| Formula | Symmetry | System | Theory | Remark | Result | experiment |
|---|---|---|---|---|---|---|
| Nb6MoMn | Cmmm | - | BEEF-vdW | - | density of electronic states g(E) within roughly 0.4 eV on either side of the Fermi level 0.929 states/eV per atom | - |
| (100) anti-K2NiF4-type K4OBr2 surface | - | 5.1 Å thick film | SevenNet-0 (machine-learned potential) | - | E_surf 0.14 J m⁻² | - |
| U2Fe2Sn | P4/mbm | - | r2SCAN | - | a-axis lattice constant 7.245 Å; unit-cell edge length c 3.324 Å | a = 7.296 Å (X-ray diffraction) |
| (110) RuPdGa2 surface | Fm-3m, no. 225 | 4.3 Å thick film | HSEsol | - | density of electronic states g(E) within roughly 0.2 eV on either side of the Fermi level 0.411 states/eV per atom | - |
| (110) MoRu3Al2 surface | P4/mmm, no. 123 | 8.4 Å thick film | r2SCAN | - | E_surf 2.55 J m⁻² | - |
| Sc2SbSe | Pnma | - | PET-OMat-S (machine-learned potential) | - | VRH shear modulus G 40.75 GPa; isotropic Young's modulus in the Voigt–Reuss–Hill (VRH) scheme 102.3 GPa; isotropic Poisson ratio (VRH) 0.256; polycrystalline longitudinal sound velocity 4.928 km s⁻¹; polycrystalline transverse sound velocity 2.824 km s⁻¹; Debye temperature Θ_D from the average sound velocity 325.6 K | - |
| (11-20) GaAl3N2P2 surface | P3m1, no. 156 | 7.0 Å thick film | HSE06 | doubtful: it includes the strain energy of another functional's geometry | E_surf 0.49 J m⁻² | - |
| Cd2Hg3STe4 | Cm, no. 8 | neutral tellurium vacancy (V_{Te}) (site 4 of 4), supercell of 30 atoms | r2SCAN | - | average outward breathing displacement of the defect's nearest neighbours -0.229 Å; maximum host-atom displacement 2.802 Å | - |
| tetragonal silver thiogallate | - | platinum replacing silver (Pt_{Ag}), 1/8 substitution | HSE06 | - | theoretical widest DOS gap near the Fermi level E_F 1.344 eV; theoretical electronic gap between occupied and empty levels 1.344 eV; total spin moment per cell 1 μB; maximum site-projected spin moment 0.590 μB | undoped AgGaS2 (I-42d): band gap = 2.62 eV (298 K) |
| Na2LiRhH6 | Fm-3m, no. 225 | - | RPA@r2SCAN | doubtful: it includes the strain energy of another functional's geometry | ΔH_f -0.38 eV atom⁻¹ | - |
| (11-20) MnCuGa surface | P-6m2, no. 187 | 6.1 Å thick film | HSEsol | doubtful: it includes the strain energy of another functional's geometry | E_surf 1.38 J m⁻² | - |
| ZrMo2B4 | C2/m | W substituting for Mo, 1 in 10 | r2SCAN+SOC | - | density of electronic states g(E) within roughly 0.4 eV on either side of the Fermi level 0.338 states/eV per atom | - |
| wurtzite MgSe | P63mc | Na substituting for Mg, 1 in 18 | GAM | - | total spin moment per cell 0.999 μB; maximum site-projected spin moment 0.126 μB | - |
| wurtz-stannite copper zinc silicon sulfide | - | germanium replacing silicon (Ge_{Si}), 1/4 substitution | HSE06 | - | theoretical widest DOS gap near the Fermi level E_F 2.357 eV; theoretical electronic gap between occupied and empty levels 2.357 eV | undoped Cu2ZnSiS4 (orthorhombic, wurtzite-derived, Pmn21): band gap = 3.25 eV |
| Sb4SiSe4S4 | Imm2 | - | PBEsol | - | VRH shear modulus G 6.44 GPa; isotropic Young's modulus in the Voigt–Reuss–Hill (VRH) scheme 18.27 GPa; highest zone-center phonon frequency of the computed cell 478.2 1/cm; median energy of optical excitations 3.175 eV; excess enthalpy over a mechanical mixture of F-43m Sb4SiSe8 and F-43m Sb4SiS8 3.997 meV/atom; isotropic Poisson ratio (VRH) 0.418 | - |
| La2GaAl5 | Amm2, no. 38 | - | r2SCAN | - | volume per atom 22.3 A^3/atom | - |
| Mg2Co4As3P | Amm2, no. 38 | - | PBEsol | - | density of electronic states g(E) within roughly 0.4 eV on either side of the Fermi level 0.578 states/eV per atom; spin polarisation near the Fermi level -0.10 %; VRH shear modulus G 37.60 GPa; isotropic Young's modulus in the Voigt–Reuss–Hill (VRH) scheme 102.7 GPa; highest zone-center phonon frequency of the computed cell 407.1 1/cm; maximum site-projected spin moment 0.470 μB | - |
| (10-10) La3Rh2AgIn3 surface | P-62m, no. 189 | 19.6 Å thick film | PET-MAD-S 1.6 (machine-learned potential) | - | E_surf 1.08 J m⁻² | - |
| InAlS3 | C2/m, no. 12 | sheet, thickness 1 layer | MACE-MPA-0+D3(BJ) (machine-learned potential) | - | ΔH_f -0.77 eV atom⁻¹ | - |
| (110) XA-type Mn2FeAl surface | - | 6.0 Å thick film | r2SCAN | doubtful | WF 4.41 eV | - |
| MgLaCuGa | F-43m | In substituting for Mg, 1 in 8 | GAM | - | density of electronic states g(E) within roughly 0.4 eV on either side of the Fermi level 0.496 states/eV per atom | - |
| NbO2I | - | Br substituting for I in a sheet, 25% Br | HSEsol | - | theoretical widest DOS gap near the Fermi level E_F 1.861 eV; theoretical electronic gap between occupied and empty levels 1.861 eV | - |
| ScGaAlN3 | Cmc2_1, no. 36 | neutral scandium on the aluminum site (Sc_{Al}), supercell of 24 atoms | B3LYP | - | theoretical widest DOS gap near the Fermi level E_F 4.814 eV; theoretical electronic gap between occupied and empty levels 4.814 eV | - |
| Co4In3Sn4Pb | Amm2, no. 38 | - | r2SCAN+rVV10 | - | ΔH_f 0.09 eV atom⁻¹ | - |